First-principles data

formula	space group	system	method	remark	result	measured
SnSi3	P-3m1, #164	ε_[0001] = +4.5%, uniaxial	DFT-r2SCAN	-	lattice constant a 4.001 Å; lattice constant c 13.98 Å; density 3.478 g/cm³; mean distance to the nearest neighbour 2.458 Å; shortest distance from Si to its first shell of neighbours 2.422 Å; longest distance from Si to its first shell of neighbours 2.703 Å	-
Pt2TaSeS4Te	Cm, #8	-	r²SCAN+D3(BJ)	doubtful: two programs disagree under rVV10	lattice constant a 13.20 Å	-
SnLa4Ge3	Cm, #8	under biaxial strain of -1% in the (010) plane	DFT-r2SCAN	-	lattice constant a 9.312 Å; lattice constant b 8.470 Å; lattice constant c 6.153 Å; density 6.599 g/cm³; mean distance to the nearest neighbour 2.967 Å; shortest distance from Sn to its first shell of neighbours 2.855 Å	-
dinickel boride	C2/m, #12	-	DFT-r2SCAN	-	lattice constant a 7.665 Å; lattice constant b 2.953 Å; lattice constant c 5.575 Å; density 8.123 g/cm³; mean distance to the nearest neighbour 1.986 Å; β of the conventional cell 123.8 °	Ni2B (I4/mcm): density = 8.03 g/cm³ (X-ray)
AgPbTeF	P4/nmm	-	DFT-r2SCAN	-	lattice constant a 4.272 Å; lattice constant c 9.941 Å; density 8.453 g/cm³; mean distance to the nearest neighbour 2.742 Å; shortest distance from F to its first shell of neighbours 2.573 Å; longest distance from F to its first shell of neighbours 2.573 Å	-
LaAl2Si2	P-3m1	+3% biaxial strain in the (0001) plane	DFT-r2SCAN	-	lattice constant a 4.353 Å; lattice constant c 6.887 Å; density 3.660 g/cm³; mean distance to the nearest neighbour 2.638 Å; shortest distance from Si to its first shell of neighbours 2.511 Å; longest distance from Si to its first shell of neighbours 2.582 Å	-
Cu2ZnSiS4	Pc	-	DFT-r2SCAN	-	lattice constant a 6.112 Å; lattice constant b 6.369 Å; lattice constant c 9.573 Å; density 4.037 g/cm³; mean distance to the nearest neighbour 2.201 Å; β of the conventional cell 129.6 °	a = 6.134 Å (synchrotron powder X-ray diffraction, on the paper's own axes); Cu2ZnSiS4 (α, orthorhombic): density = 3.94 g/cm³ (experimental density)
Rb2Na2ZrS3Se	P1	-	DFT-r2SCAN	-	lattice constant a 6.815 Å; lattice constant b 6.894 Å; lattice constant c 7.526 Å; density 2.497 g/cm³; mean distance to the nearest neighbour 2.701 Å; mean distance from Rb to its 4 nearest neighbours 3.434 Å	-
SnInAu2Sb2	R3m, #160	-	DFT-PBEsol	-	lattice constant a 4.684 Å; lattice constant c 23.64 Å; density 9.662 g/cm³; mean distance to the nearest neighbour 2.871 Å	-
1T-HfS2	P-3m1	-	r²SCAN+D3(BJ)	-	lattice constant a 3.620 Å; lattice constant c 5.864 Å; density 6.054 g/cm³; mean distance to the nearest neighbour 2.534 Å; mean distance from Hf to its 6 nearest neighbours 2.534 Å	a = 3.64, c = 5.84 Å (hexagonal), density = 6.03 g/cm³
SnPd2Li	Fm-3m, #225	-	DFT-r2SCAN	-	lattice constant a 6.294 Å; density 9.016 g/cm³; mean distance to the nearest neighbour 2.726 Å	a = 6.264 Å (Heusler L21, 300 K, powder XRD)
ZnCdMg2O4	P-4m2, #115	under biaxial strain of +1% in the (001) plane	DFT-r2SCAN	-	lattice constant a 3.341 Å; lattice constant c 9.243 Å; density 4.673 g/cm³; mean distance to the nearest neighbour 2.005 Å; shortest distance from Zn to its first shell of neighbours 1.991 Å; longest distance from Zn to its first shell of neighbours 1.991 Å	-
lead tetrachloride	C2/c, #15	under 3 GPa pressure	r²SCAN+D3(BJ)	-	lattice constant a 11.41 Å; lattice constant b 5.012 Å; lattice constant c 9.859 Å; density 4.573 g/cm³; mean distance to the nearest neighbour 2.391 Å; shortest distance from Cl to its first shell of neighbours 2.390 Å	-
Ga3AlNAs3	Pmm2	-	DFT-r2SCAN	-	lattice constant a 3.778 Å; lattice constant b 3.840 Å; lattice constant c 10.54 Å; density 5.157 g/cm³; mean distance to the nearest neighbour 2.276 Å	-
TaW3Mo4	Pmmm	+1.5% biaxial strain in the (100) plane	DFT-r2SCAN	-	lattice constant a 3.150 Å; lattice constant b 4.549 Å; lattice constant c 9.104 Å; density 14.21 g/cm³; mean distance to the nearest neighbour 2.750 Å; shortest distance from W to its first shell of neighbours 2.730 Å	-
bromellite (beryllium oxide)	-	-	DFT-r2SCAN	-	lattice constant a 2.694 Å; lattice constant c 4.376 Å; density 3.019 g/cm³; mean distance to the nearest neighbour 1.645 Å; shortest distance from Be to its first shell of neighbours 1.645 Å; longest distance from Be to its first shell of neighbours 1.653 Å	a = 2.69, c = 4.37 Å (hexagonal), density = 3.025 g/cm³ (given as relative density)
1T-VSe2	P-3m1	+1% uniaxial strain along [0001]	r²SCAN+D3(BJ)	-	lattice constant a 3.398 Å; lattice constant c 6.141 Å; density 5.650 g/cm³; mean distance to the nearest neighbour 2.490 Å; shortest distance from V to its first shell of neighbours 2.490 Å; longest distance from V to its first shell of neighbours 2.490 Å	unstrained VSe2 (1T polytype, P-3m1): a = 3.358, c = 6.101 Å (300 K, powder X-ray diffraction)
Pt3Ir5	P4/mmm, #123	under 7.5 GPa pressure	DFT-r2SCAN	-	lattice constant a 2.722 Å; lattice constant c 15.45 Å; density 22.43 g/cm³; mean distance to the nearest neighbour 2.684 Å; shortest distance from Ir to its first shell of neighbours 2.646 Å; longest distance from Ir to its first shell of neighbours 2.771 Å	-
BiIrZr	F-43m, #216	-	DFT-r2SCAN	-	lattice constant a 6.447 Å; density 12.21 g/cm³; mean distance to the nearest neighbour 2.792 Å	-
Al6InSb3As4	C2/m, #12	-	DFT-r2SCAN	-	lattice constant a 12.92 Å; lattice constant b 3.829 Å; lattice constant c 11.97 Å; density 5.286 g/cm³; mean distance to the nearest neighbour 2.657 Å; β of the conventional cell 92.92 °	-
GaInHf4	C2/m, #12	-	DFT-r2SCAN	-	lattice constant a 10.71 Å; lattice constant b 3.246 Å; lattice constant c 7.647 Å; density 12.01 g/cm³; mean distance to the nearest neighbour 2.943 Å; β of the conventional cell 110.8 °	-
Nb3Co2Cu	P-3m1	+2% uniaxial strain along [11-20]	DFT-r2SCAN	-	lattice constant a 4.291 Å; lattice constant c 5.313 Å; density 8.901 g/cm³; mean distance to the nearest neighbour 2.538 Å; shortest distance from Cu to its first shell of neighbours 2.657 Å; longest distance from Cu to its first shell of neighbours 2.889 Å	-
BaSiSe3	C2/m	-	DFT-HSE06	-	lattice constant a 11.52 Å; lattice constant b 9.414 Å; lattice constant c 5.444 Å; density 4.538 g/cm³; mean distance to the nearest neighbour 2.465 Å; β of the conventional cell 94.36 °	-
Ti2SiGe3	C2, #5	-	DFT-r2SCAN	-	lattice constant a 4.970 Å; lattice constant b 8.520 Å; lattice constant c 5.004 Å; density 6.162 g/cm³; mean distance to the nearest neighbour 2.597 Å; β of the conventional cell 119.6 °	-
Cu3SrO4	Cmmm, #65	ε_[010] = -1.5%, uniaxial	DFT-r2SCAN	-	lattice constant a 5.499 Å; lattice constant b 10.75 Å; lattice constant c 3.572 Å; density 5.381 g/cm³; mean distance to the nearest neighbour 2.007 Å; shortest distance from Sr to its first shell of neighbours 2.634 Å	-
Pd2Co3La	Cmmm, #65	ε_[010] = -3%, uniaxial	DFT-r2SCAN	-	lattice constant a 5.582 Å; lattice constant b 8.489 Å; lattice constant c 4.104 Å; density 9.026 g/cm³; mean distance to the nearest neighbour 2.521 Å; shortest distance from Co to its first shell of neighbours 2.331 Å	-
ReBa2H7	Cm, #8	-	DFT-r2SCAN	-	lattice constant a 8.097 Å; lattice constant b 8.696 Å; lattice constant c 5.758 Å; density 5.382 g/cm³; mean distance to the nearest neighbour 1.896 Å; β of the conventional cell 134.6 °	-
Pt3Sc2Ca	P4/mmm, #123	-	DFT-r2SCAN	-	lattice constant a 3.316 Å; lattice constant c 10.28 Å; density 10.50 g/cm³; mean distance to the nearest neighbour 2.832 Å	-
Mg3Cu2In	P4/mmm	-1.5% biaxial strain in the (001) plane	DFT-r2SCAN	doubtful: the k-mesh, or the interpolation on it, may be too coarse	lattice constant a 3.052 Å; lattice constant c 11.18 Å; longest distance from In to its first shell of neighbours 3.212 Å; strain normal to the (001) plane 0.990 %	-
antiperovskite Mg3NSb	-	under 10 GPa pressure	DFT-r2SCAN	-	lattice constant a 4.206 Å; density 4.657 g/cm³; mean distance to the nearest neighbour 2.277 Å; shortest distance from N to its first shell of neighbours 2.103 Å; longest distance from N to its first shell of neighbours 2.103 Å; change in volume -8.998 %	-
Ga2AlPAs2	I-4m2, #119	-	DFT-r2SCAN	-	lattice constant a 3.959 Å; lattice constant c 16.80 Å; density 4.381 g/cm³; mean distance to the nearest neighbour 2.414 Å; shortest distance from P to its first shell of neighbours 2.386 Å; longest distance from P to its first shell of neighbours 2.386 Å	-
In2Zn5S8	I-4m2, #119	-	DFT-r2SCAN	-	lattice constant a 7.688 Å; lattice constant c 10.97 Å; density 4.164 g/cm³; mean distance to the nearest neighbour 2.335 Å	-